Calculated properties

## orthorhombic divanadium nitride in Pnma, orthorhombic
r²SCAN results
V/N: 10.3 A^3/atom

## triclinic BaGa₂SiTe₆ in P1, triclinic
HSEsol results
V/N: 32.7 A^3/atom

## monoclinic dicalcium hexaborate in C2, monoclinic
GGA-PBE results
V/N: 10.5 A^3/atom

## tetragonal Li₂Ba₂MnO₄F₃ in P4̄2₁m, tetragonal
r²SCAN results
V/N: 15.0 A^3/atom

## orthorhombic Lu₁₂Ni₄PdSn in Immm, orthorhombic
r²SCAN results
V/N: 22.7 A^3/atom

## tetragonal KBa₄Bi₃O in I4/mcm, tetragonal
HSE results
V/N: 38.4 A^3/atom
measured: volume 37.22 Å³/atom (293 K, diffraction)

## trigonal CaMg₂Sb₂ in P3̄m1, trigonal
HSE results
V/N: 28.5 A^3/atom
measured: volume 28.51 Å³/atom (diffraction)

## monoclinic magnesium indium selenide in C2/m, monoclinic
r²SCAN+rVV10 results
V/N: 27.3 A^3/atom

## trigonal K₃NaBe₂F₈ in P3̄m1, trigonal
r²SCAN results
V/N: 13.7 A^3/atom

## tetragonal AgBaSF in P4/nmm, tetragonal
HSE results
V/N: 21.2 A^3/atom

## InRhO₃ perovskite
r²SCAN+rVV10 results
V/N: 10.9 A^3/atom

## tetragonal K₃Rh₆Ge₂Sb₄ in I4/mmm, tetragonal
r²SCAN+rVV10 results
V/N: 23.4 A^3/atom

## cubic Rb₂AgBiI₆ in Fm3̄m, cubic
HSE results
V/N: 44.5 A^3/atom

## rhombohedral V₂ReRh₉ in R3m, rhombohedral
r²SCAN results
V/N: 13.6 A^3/atom

## BaFeN2 in Cmce
r²SCAN results
V/N: 15.8 A^3/atom

## orthorhombic NaGeB₆P in Amm2, orthorhombic
r²SCAN results
V/N: 12.5 A^3/atom